DFT results

CdSc2ZrO (space group P4/mmm, No. 123), on the lattice of MgSc2ZrO
functional: HISS
lowest optical phonon at the zone centre (negative if imaginary): 127.8 cm⁻¹

ordered Mg0.5Zn1.5Ag (space group P6/mmm, No. 191)
functional: OFR2
volume: 17 Å³/atom

Ag2AuAsSe4 (space group I-4, No. 82)
functional: r2SCAN+D3(BJ)
calculated band gap: 0.0 eV

Ga3B2As4Sb (space group Cm, No. 8)
functional: PBEsol
remark: without LO-TO splitting
highest zone-center phonon frequency: 592 cm-1

MnFe3 (space group Pm-3m)
functional: PBEsol
spin polarisation near the Fermi level: -27.55 %

SrCdF4 (space group I41/a, No. 88)
functional: PBEsol
lowest optical phonon at the zone centre (negative if imaginary): 74.62 cm⁻¹
mean electronic relative permittivity: 2.549
long-wavelength refractive index (mean over directions): 1.597
birefringence (extraordinary less ordinary index): 0.002

LaCuGe2 (space group R-3m, No. 166)
functional: HSE06
density of states within about 0.2 eV of the Fermi level: 0.196 states/eV per atom
mean Fermi velocity: 5.297 10⁵ m/s
elastic constant C11: 129.8 GPa
elastic constant C12: 69.22 GPa
elastic constant C13: 56.45 GPa
elastic constant C33: 134.9 GPa

Sr2CoAuP2 (space group P-6m2, No. 187)
functional: PBEsol
remark: without LO-TO splitting
highest zone-center phonon frequency: 329 cm-1

CaPtSe6 (space group P-1, No. 2), on the lattice of BaPtSe6
functional: PBEsol
mean distance to the nearest neighbour: 2.523 Å
mean distance from the Ca site to its 8 nearest neighbours: 3.270 Å

Sc4HfRu (space group P4/mmm)
functional: PBEsol
remark: without LO-TO splitting
highest zone-center phonon frequency: 288 cm-1

Cu2InGaTe4 (space group I-42m, No. 121)
functional: HSE06
calculated smallest direct gap: 0.807 eV
measured: Cu2InGaTe4 (alloy, I-42d): band gap = 1.27 eV (film, optical absorption)

IrCoZnGa (space group F-43m, No. 216)
functional: MACE-MPA-0 (machine-learned potential)
remark: without LO-TO splitting
highest zone-center phonon frequency: 201 cm-1